## beta-tin(II) telluride
DFT (PBEsol) results
bulk modulus B_0: 48 GPa
measured: bulk modulus = 42 GPa (rock-salt)

## chernovite (yttrium arsenate)
mBJ results
calculated band-gap energy: 5.87 eV

## 2H-SnS2 (P-3m1), +2% biaxial strain in the (0001) plane, other dimensions held
PBE+D3 results
remark: doubtful
m_e*: 0.41 m_e

## antifluorite Mg2Sn (Fm-3m), at 1.5 GPa
DFT (PBEsol) results
Poisson's ratio (Voigt–Reuss–Hill average): 0.248
v_L (polycrystal): 4.931 km/s
v_t (polycrystal): 2.854 km/s
Debye temperature Θ_D from the average sound velocity: 323.8 K
measured: Mg2Sn (Fm-3m) at ambient pressure: Debye temperature = 340 K (from elastic constants, from measured elastic constants)

## defect chalcopyrite zinc aluminum selenide
DFT-LDA results
volume: 22.7 Å^3/atom
measured: volume = 23.58 Å³/atom (diffraction)

## hexagonal Hf1 N2 Zr1 (P-6m2, no. 187)
MACE-MPA-0 (machine-learned potential) results
bulk modulus B_0: 249 GPa

## zinc-blende mercury telluride, at 4 GPa
WC results
calculated band-gap energy: 0.00 eV
measured: HgTe (zincblende, F-43m) at ambient pressure: band gap = 0.0 eV (298 K, zero-gap, direct)

## wurtzite magnesium selenide (P63mc, no. 186)
DFT (PBEsol) results
volume: 26.1 Å^3/atom

## zinc-blende SiGe, ε_biax = -1.6% in the (001) plane
DFT (PBEsol) results
strain energy E_s: 5.386 meV atom⁻¹
mean in-plane normal stress in the tension-positive convention: -2.534 GPa

## trigonal C1 N1 Nb1 Ta1 (P3m1, no. 156), using the TaMoCN cell parameters
DFT (PBEsol) results
product of resistivity and electron mean free path in the ab plane: 7.309 10⁻¹⁶ Ω m²
c-axis resistivity–mean free path product: 16.13 10⁻¹⁶ Ω m²

## zinc-blende ZnS (F-43m, no. 216)
DFT (PBEsol) results
m_e*: 0.17 m_e
measured: electron mass = 0.3 m_e (zincblende, 298 K)

## LiLa3 (Pm-3m)
DFT (PBE) results
remark: doubtful: the cell and its end members may not have kept one structure
enthalpy of mixing ΔH_mix with respect to pure Fm-3m lanthanum and Fm-3m lithium: 130.1 meV atom⁻¹

## B3 beryllium telluride, ε_biax = +0.8% in the (001) plane
GFN1-xTB (tight binding) results
strain energy E_s: 1.294 meV atom⁻¹
mean in-plane normal stress in the tension-positive convention: 1.212 GPa

## MgZn3O4 (Pm-3m)
PET-OMAD-S (machine-learned potential) results
volume: 9.6 Å^3/atom

## Na2O (Fm-3m), at 10 GPa
mBJ results
m_e*: 0.54 m_e

## trigonal Ge1 Si3 (P3m1, no. 156), (0001) biaxial strain, ε_∥ = +1.6%, ε_⊥ = 0
DFT (PBEsol) results
calculated band-gap energy: 0.29 eV